First-principles data

cubic Mg-La-Sc-Cd compound MgLaScCd (F$\bar{4}$3m, no. 216), [100] axis strained uniaxially by -1% by SevenNet-0 (machine-learned potential) (remark: without LO-TO splitting) → maximum zone-center phonon frequency (no LO-TO splitting) 156 cm⁻¹
tetragonal sodium oxide (Na$_2$O) (P4$_2$/mnm, no. 136) by DFT (LDA) (remark: without LO-TO splitting) → maximum zone-center phonon frequency (no LO-TO splitting) 372 cm⁻¹
tetragonal Hf-Pt-Ni compound HfPt$_2$Ni (P4/mmm, no. 123) by DFT-r2SCAN → DOS within ~0.2 eV of E$_F$ 0.183 states/eV per atom, average v$_F$ 3.332 10⁵ m/s, free-carrier plasma energy averaged over all directions 2.450 eV, in-plane Drude plasma frequency 2.412 eV, intraband plasma frequency ω$_p$ (E ∥ c) 2.526 eV, direction-averaged ρλ 62.91 10⁻¹⁶ Ω m²
hexagonal Co-Pd compound CoPd$_5$ (P$\bar{6}$2m, no. 189), under biaxial strain of +2.25% in the (10$\bar{1}$0) plane, other dimensions fixed by DFT-HSE06 → calculated energy gap 0.0 eV
CoIr3Pt8 (C2/m) by AM05 (remark: doubtful: it includes the strain energy of another functional's geometry) → energy relative to the composition-weighted average of IrPt$_2$ and CoPt$_2$ in their Immm forms -8.150 meV atom⁻¹
monoclinic strontium silver gold oxide (Sr$_2$AgAuO$_4$) (C2/m, no. 12), biaxial ε$_∥$ = +1%, (100) plane by DFT-r2SCAN → atomic volume 16 A^3/atom
monoclinic indium gold iodide (InAuI$_2$) (C2/m, no. 12), [100] axis strained uniaxially by -1% by B1WC → calculated min. direct gap 1.854 eV
Zr3Se2 (I4/mmm) by HSE06+D3(BJ) → calculated energy gap 0.0 eV
trigonal ordered Mg$_{0.5}$Cd$_{0.5}$S$_{0.5}$Se$_{0.5}$ (P3m1, no. 156), at p = 6 GPa by DFT-PBEsol → calculated energy gap 1.9 eV
tetragonal KNa$_4$CuO$_2$Se (P4/mmm, no. 123) by mBEEF → heat of formation -1.3 eV/atom
ZrTiBSe (R3m) by DFT-PBEsol → softest optical mode frequency at q = 0 (negative if unstable) 178.3 cm⁻¹, phonon resistivity ρ$_{ph}$ perpendicular to c at T = 300 K 28.30 μΩ-cm, ρ$_{ph}$(300 K) along c 75.10 μΩ-cm, EPC constant λ 0.385, mean free path l$_e$ of conduction electrons at 300 K 4.565 nm
antiperovskite Co$_4$N, biaxial ε$_∥$ = +2.4%, (001) plane by rVV10 → DOS within ~0.2 eV of E$_F$ 1.353 states/eV per atom, spin polarisation near the Fermi level -80.00 %, highest spin moment of any atom 1.943 μB, strain energy per atom 13.54 meV atom⁻¹, average in-plane stress (tensile positive) 8.553 GPa [experiment: Co4N (Pm-3m): ordered moment = 1.48 μB (film, for Co, 300 K, XMCD)]
RbBrF6 (R-3m), +3% biaxial strain in the (10-10) plane by DFT-HSE06 → calculated min. direct gap 5.407 eV, strain energy per atom 2.040 meV atom⁻¹, average in-plane stress (tensile positive) 0.572 GPa
orthorhombic Ag$_2$ZnSiSe$_4$ (Pmn2$_1$, no. 31) by PET-OMat-S+D3(BJ) (machine-learned potential) → atomic volume 24 A^3/atom
tetragonal InBAl$_2$Sb$_4$ (I$\bar{4}$, no. 82) by DFT-r2SCAN → theoretical density 5.031 g/cm³, average nearest-neighbor distance ⟨d$_{NN}$⟩ 2.478 Å, length of lattice vector a 6.040 Å, c 12.06 Å, mean bond length between the B site and its 4 nearest neighbours 2.330 Å
trigonal ordered HgBe$_2$S$_{1.5}$Se$_{1.5}$ (P3m1, no. 156) by PET-MAD-S 1.6 (machine-learned potential) (remark: without LO-TO splitting) → maximum zone-center phonon frequency (no LO-TO splitting) 643 cm⁻¹